Calculated properties

In2AgPSe2 (space group I-4m2) by r²SCAN+rVV10 -> average volume per atom 26.9 A^3/atom
In5As3Se3 (space group Cm) by hybrid DFT (HSE06) -> average volume per atom 29.6 A^3/atom
Ba3GeCl2 (space group Immm) by r²SCANh -> average volume per atom 36.7 A^3/atom
YW15Rh48 (space group Fmm2) by DFT (r2SCAN) -> average volume per atom 14.2 A^3/atom
Ga3Zr4C6 (space group P63/mmc) by DFT (r2SCAN) -> average volume per atom 12.6 A^3/atom
SrC2O2N2 (space group R3c) by DFT (r2SCAN) -> average volume per atom 12.2 A^3/atom; vs experiment: volume 12.28 Å³/atom (diffraction)
Sn3Sr9O2 (space group P-3m1) by DFT (r2SCAN) -> average volume per atom 30.6 A^3/atom
NiMgSi2O6 (space group C2/c) by r²SCAN+U -> average volume per atom 10.7 A^3/atom
Y2Te2S (space group Fddd) by r²SCAN+rVV10 -> average volume per atom 31.1 A^3/atom
In2AgSbTe2 (space group Cm) by DFT (r2SCAN) -> average volume per atom 34.6 A^3/atom
GaAuCd2Se4 (space group I-42m) by r²SCAN+rVV10 -> average volume per atom 26.2 A^3/atom
Os11Co5 (space group P4/mmm) by DFT (r2SCAN) -> average volume per atom 12.9 A^3/atom
Pt5Se8 (space group F-43m) by DFT (r2SCAN) -> average volume per atom 22.2 A^3/atom
ZrMo2O8 (space group C2/m) by r²SCAN+D4 -> average volume per atom 15.8 A^3/atom; vs experiment: ZrMo2O8 (C2/c): volume 13.00 Å³/atom (diffraction)
Ca7NbSi2N9 (space group P-1) by DFT (r2SCAN) -> average volume per atom 13.8 A^3/atom
sodium tetracyanoborate (space group Fd-3m) by hybrid DFT (HSE06) -> average volume per atom 20.7 A^3/atom
La8Ga24Al4C (space group C2/m), no spin by DFT (r2SCAN) -> average volume per atom 20.2 A^3/atom
ordered Mg0.5Cd0.25Zn0.25S (space group I-42m) by DFT (r2SCAN) -> average volume per atom 22.5 A^3/atom
rubidium ozonide (space group P21) by DFT (r2SCAN) -> average volume per atom 17.6 A^3/atom
barium zirconium borate (space group R-3c) by hybrid DFT (HSE06) -> average volume per atom 13.2 A^3/atom; vs experiment: BaZr(BO3)2 (R3c): volume 13.07 Å³/atom (diffraction)
Ba2CoF6 (space group I4/mmm) by DFT (r2SCAN) -> average volume per atom 15.0 A^3/atom
Ba4VN4 (space group P-1) by r²SCAN+rVV10 -> average volume per atom 22.2 A^3/atom
CdAu2Zr (space group Fm-3m) by DFT (r2SCAN) -> average volume per atom 19.0 A^3/atom
CuZn2GaTe4 (space group I-42m) by DFT (r2SCAN) -> average volume per atom 27.9 A^3/atom
inverse spinel magnesium indium sulfide (space group Imma) by DFT (r2SCAN) -> average volume per atom 22.2 A^3/atom; vs experiment: MgIn2S4 (Fd-3m): volume 21.80 Å³/atom (diffraction)
InGa2AlO6 (space group C2/c) by DFT (r2SCAN) -> average volume per atom 11.0 A^3/atom
HgAg2SiSe2S2 (space group C2) by r²SCAN+rVV10 -> average volume per atom 23.3 A^3/atom
Zn2GeSe4 (space group I-42m) by r²SCAN+rVV10 -> average volume per atom 24.0 A^3/atom
Lu2Ba2O5 (space group Ima2) by r²SCAN+rVV10 -> average volume per atom 17.7 A^3/atom
MoHf4N4 (space group I4/m) by r²SCAN+rVV10 -> average volume per atom 12.2 A^3/atom
Al27Ni18Er9N (space group P-6m2), no spin by DFT (r2SCAN) -> average volume per atom 15.2 A^3/atom
MnLaSrSbO6 (space group Pc) by r²SCAN+U -> average volume per atom 13.3 A^3/atom